crystal	space group	system	functional	remark	result	experimental value
α-tin(II) oxide	-	-	r2SCAN+rVV10	-	cell parameter a 3.799 Å; lattice parameter c 4.750 Å	a = 3.796 Å (litharge type (B10))
cotunnite-type manganous fluoride	-	-	r2SCAN meta-GGA	not the ground state	cell parameter a 5.550 Å; lattice parameter b 3.464 Å; lattice parameter c 6.709 Å	-
Nb<sub>5</sub>Se<sub>4</sub>	#87	Mo replacing Nb (7-fold site), 1-in-15 replacement	r2SCAN meta-GGA	-	cell parameter a 9.926 Å; lattice parameter c 3.445 Å; mean dopant-site bond length (CN = 7) 2.696 Å; ΔV/V (per-atom volumes) -0.490 %	-
Mg3Ir3ZnGa2	P-62m	Ag substituting for Ir, 1 in 9	r2SCAN meta-GGA	-	cell parameter a 7.341 Å; lattice parameter c 2.880 Å; mean dopant-site bond length (CN = 13) 2.856 Å; ΔV/V (per-atom volumes) 1.584 %	-
Ca<sub>2</sub>NbNi<sub>3</sub>As<sub>4</sub>	#21	P replacing As (site 3 of 3), 1-in-12 replacement	r2SCAN meta-GGA	-	cell parameter a 5.821 Å; lattice parameter b 5.835 Å; lattice parameter c 10.06 Å; mean dopant-site bond length (CN = 5) 2.414 Å; ΔV/V (per-atom volumes) -0.878 %	-
WMoS<sub>4</sub>	#8	Nb replacing Mo (site 1 of 2), 1-in-6 replacement	r2SCAN+D3(BJ)	-	cell parameter a 5.521 Å; lattice parameter b 3.187 Å; lattice parameter c 24.45 Å; mean dopant-site bond length (CN = 6) 2.436 Å; ΔV/V (per-atom volumes) -0.138 %	-
NiVO<sub>4</sub>	#15	-	DFT (PBEsol)	-	cell parameter a 5.452 Å; lattice parameter b 8.069 Å; lattice parameter c 5.935 Å	-
LaCr<sub>2</sub>Si<sub>2</sub>C	#123	-	DFT (PBEsol)	-	cell parameter a 3.967 Å; lattice parameter c 5.383 Å	a = 4.063, c = 5.43 Å (polycrystal, powder XRD)
BaCu3O4	Cmmm	-	DFT (PBEsol)	-	cell parameter a 5.469 Å; lattice parameter b 10.94 Å; lattice parameter c 3.933 Å	a = 5.5, b = 10.98 Å (X-ray diffraction, on the paper's own axes)
ε1-tricopper germanide	-	-	r2SCAN meta-GGA	-	cell parameter a 4.177 Å; lattice parameter b 5.243 Å; lattice parameter c 4.522 Å; density 8.830 g/cm³; average distance from each atom to its closest neighbor 2.569 Å; shortest nearest-neighbor distance 2.561 Å	a = 4.2 Å (on the paper's own axes)
Sc<sub>4</sub>RhCo<sub>2</sub>Zn	#166	Ir replacing Co, x_Ir = 12.5%	r2SCAN meta-GGA	-	cell parameter a 4.543 Å; lattice parameter c 22.39 Å; mean dopant-site bond length (CN = 14) 2.980 Å; ΔV/V (per-atom volumes) 0.187 %	-
Cr2B	I4/mcm	Cl substituting for B, 12.5% Cl	r2SCAN meta-GGA	-	cell parameter a 5.145 Å; lattice parameter c 4.304 Å; mean dopant-site bond length (CN = 10) 2.284 Å; ΔV/V (per-atom volumes) 2.827 %	-
Nb<sub>2</sub>Mo	#139	-	r2SCAN meta-GGA	-	cell parameter a 3.233 Å; lattice parameter c 9.823 Å; density 9.113 g/cm³; average distance from each atom to its closest neighbor 2.777 Å; shortest nearest-neighbor distance 2.777 Å	-
Nb5Si3	I4/mcm	-	r2SCAN meta-GGA	-	cell parameter a 6.585 Å; lattice parameter c 11.89 Å	a = 10.04, c = 5.081 Å (β, W5Si3 type)
HfTaSnSe<sub>6</sub>	#8	-	r2SCAN+D3(BJ)	-	cell parameter a 14.00 Å; lattice parameter b 3.679 Å; lattice parameter c 8.991 Å; density 7.064 g/cm³; average distance from each atom to its closest neighbor 2.624 Å; β (conventional cell) 104.9 degrees	-
K<sub>4</sub>ZnBi<sub>2</sub>	#20	Sb replacing Bi, 1-in-8 replacement	r2SCAN meta-GGA	-	cell parameter a 6.271 Å; lattice parameter b 10.53 Å; lattice parameter c 17.30 Å; mean shortest interatomic distance from the doping site 2.479 Å; ΔV/V (per-atom volumes) -0.586 %	-
HfIrCu<sub>4</sub>	#216	Nb replacing Hf, 1-in-4 replacement	r2SCAN meta-GGA	-	cell parameter a 6.773 Å; mean dopant-site bond length (CN = 16) 2.821 Å; ΔV/V (per-atom volumes) -0.851 %	-
InAl<sub>6</sub>P<sub>4</sub>As<sub>3</sub>	#160	S replacing P (site 3 of 4), 1-in-12 replacement	r2SCAN meta-GGA	-	cell parameter a 3.976 Å; lattice parameter c 68.18 Å; mean dopant-site bond length (CN = 4) 2.522 Å; ΔV/V (per-atom volumes) -0.024 %	-
Sc<sub>4</sub>PdIn<sub>3</sub>	#123	W replacing Sc (12-fold site), x_W = 25%	r2SCAN meta-GGA	-	cell parameter a 3.074 Å; lattice parameter c 16.82 Å; mean dopant-site bond length (CN = 12) 3.007 Å; ΔV/V (per-atom volumes) -6.634 %	-
TiCu2Al	Fm-3m	Zr substituting for Ti, 1 in 8	r2SCAN meta-GGA	-	cell parameter a 6.011 Å; mean dopant-site bond length (CN = 8) 2.685 Å; ΔV/V (per-atom volumes) 1.503 %	-
Pd<sub>3</sub>AuBi<sub>2</sub>Sb<sub>6</sub>	#148	Pb replacing Bi, 1-in-8 replacement	r2SCAN meta-GGA	-	cell parameter a 9.484 Å; lattice parameter c 11.25 Å; mean dopant-site bond length (CN = 4) 2.843 Å; ΔV/V (per-atom volumes) -0.062 %	-
Cs6Na3Ir3O2Cl16	P1	close pair	HSE06 hybrid DFT	-	cell parameter a 9.764 Å; lattice parameter b 10.07 Å; lattice parameter c 9.724 Å; shortest O–O distance 2.808 Å	-
VMnRuZn	F-43m	-	DFT (PBEsol)	doubtful	cell parameter a 5.870 Å	-
GdAgSi	#189	Y replacing Gd, 1-in-9 replacement	DFT (PBEsol)	-	cell parameter a 6.983 Å; lattice parameter c 4.182 Å; mean dopant-site bond length (CN = 15) 3.243 Å; ΔV/V (per-atom volumes) -0.186 %	-
YSc7	Fm-3m	La substituting for Y, 1 in 4	r2SCAN meta-GGA	-	cell parameter a 9.408 Å; mean dopant-site bond length (CN = 12) 3.327 Å; ΔV/V (per-atom volumes) 0.143 %	-
Au<sub>4</sub>Si	#20	Sn replacing Si, 1-in-6 replacement	r2SCAN meta-GGA	-	cell parameter a 6.127 Å; lattice parameter b 7.819 Å; lattice parameter c 7.862 Å; mean dopant-site bond length (CN = 8) 2.748 Å; ΔV/V (per-atom volumes) 2.728 %	-
GdAlH<sub>6</sub>	#166	-	DFT (PBEsol)	-	cell parameter a 6.212 Å; lattice parameter c 5.996 Å; density 4.730 g/cm³; average distance from each atom to its closest neighbor 1.794 Å; mean interatomic distance between gadolinium and its 12 nearest neighbouring atoms 2.285 Å	-
Y<sub>6</sub>CoSn<sub>2</sub>	#157	-	r2SCAN meta-GGA	-	cell parameter a 8.185 Å; lattice parameter c 4.221 Å	-
Au3Sb2	R-3m	-	r2SCAN meta-GGA	-	cell parameter a 3.994 Å; lattice parameter c 24.38 Å	-
Sr2CuSi2O7	P-421m	N substituting for O (site 1 of 3), 3.57% N	HSE06 hybrid DFT	-	cell parameter a 8.132 Å; lattice parameter c 5.101 Å; mean dopant-site bond length (CN = 2) 1.728 Å; ΔV/V (per-atom volumes) 0.692 %	-
FeAl<sub>3</sub>Si<sub>2</sub>	#60	Ge replacing Al (10-fold site), 1-in-12 replacement	r2SCAN meta-GGA	-	cell parameter a 6.031 Å; lattice parameter b 6.040 Å; lattice parameter c 9.391 Å; mean dopant-site bond length (CN = 10) 2.627 Å; ΔV/V (per-atom volumes) 0.242 %	-
Ti<sub>3</sub>VWC<sub>5</sub>	#160	-	r2SCAN meta-GGA	-	cell parameter a 3.037 Å; lattice parameter c 37.27 Å	-